Formula; Space group; System; lab value; Theory; Remark; Result
BeSiCS; -; 2D form; -; r2SCAN; doubtful: it includes the strain energy of another functional's geometry; heat of formation 0.10 eV/atom
Bi2Se3; -; sheet, two layers, parallel, Se over Bi; -; PBE+D3(BJ); -; ionization potential (IP) 5.60 eV
WC-type niobium nitride; P-6m2; -; volume = 10.44 Å³/atom (diffraction); PBE; -; average volume per atom 10.9 A^3/atom
GeBi2Te4; -; 2D form; -; LDA; doubtful: it includes the strain energy of another functional's geometry; heat of formation -0.11 eV/atom
MnNi3Al4; P4/mmm; -; -; r2SCAN; -; magnetic moment 0.31 μB/atom
zinc-blende AlAs; F-43m; -; band gap = 2.16 eV (cubic, indirect); HSE06@PBE; -; calculated E_gap 2.10 eV
In2Al2As2BiSb; Pmm2; (1,1) superlattice; -; PBEsol; -; average bond length from Bi to its 4 closest atoms 2.769 Å
TaLi2SbS6; R3; (1,1) superlattice; -; PBEsol; doubtful: the gap is so narrow that the bands may be crossed or inverted; calculated E_gap 0.09 eV
MoTiS4; P-6m2; -; -; GFN1-xTB (tight binding); doubtful: it relaxed to a cell whose proportions differ from the given one's by over 8%; "G_VRH 18.54 GPa; E_VRH 49.95 GPa; elastic tensor component C11 138.9 GPa; elastic tensor component C12 49.66 GPa; elastic tensor component C13 15.26 GPa; elastic tensor component C33 80.84 GPa"
InAlGa2As2Sb2; Pm; (1,1) superlattice; -; PBEsol; -; "average bond length from Al to its 4 closest atoms 2.563 Å; average bond length from In to its 4 closest atoms 2.675 Å"
Al2AsP; R3m; (1,1) superlattice; -; PBEsol; -; static ε_r 11.0
GaInSeTe; -; 2D form; -; LDA; doubtful; ionization potential (IP) 5.89 eV
Sn2S2SeTe; Pm; -; -; SevenNet-l3i5 (machine-learned potential); doubtful: it relaxed to a cell whose proportions differ from the given one's by over 8%; average volume per atom 30.0 A^3/atom
Nb3Hg; Pm-3n; -; -; SevenNet-0 (machine-learned potential); -; heat of formation 0.14 eV/atom
PdNiAuGe; P3m1; -; -; PET-OMat-S (machine-learned potential); -; heat of formation 0.03 eV/atom
TiMoSe2S2; P3m1; 4 + 4 superlattice; -; GFN1-xTB (tight binding); doubtful: it relaxed to a cell whose proportions differ from the given one's by over 8%; N(E) within ~0.4 eV of E_F 0.492 states/eV per atom
Ga2InAlN2As2; Pm; (1,1) superlattice; -; PBE; -; average volume per atom 18.1 A^3/atom
NiCoTe4; P-3m1; (1,1) superlattice; -; AM05; -; heat of formation -0.11 eV/atom
MoSe2; -; sheet, two layers, turned 180°, Se over Mo; -; HSE06; -; conduction band minimum below the vacuum level 3.83 eV
Al2Ni2RuCuTi2; P4mm; (1,1) superlattice; -; r2SCAN; -; "N(E) within ~0.4 eV of E_F 0.539 states/eV per atom; spin polarization near the Fermi level 13.97 %; largest local magnetic moment (spin contribution) 0.357 μB"
Hf2PtAl; Pmmm; -; -; PBEsol; -; heat of formation -0.66 eV/atom
TaYSiGe; Pmc2_1; (1,1) superlattice; -; PBE; -; N(E) within ~0.4 eV of E_F 0.349 states/eV per atom
BaSrMoWO6; P4mm; 1 + 1 superlattice; -; PET-OMat-S (machine-learned potential); -; B_0 153 GPa
ScInSTe2; -; 2D form, bilayer, one layer rotated by 180°, S directly above In; -; HSEsol; -; calculated E_gap 0.23 eV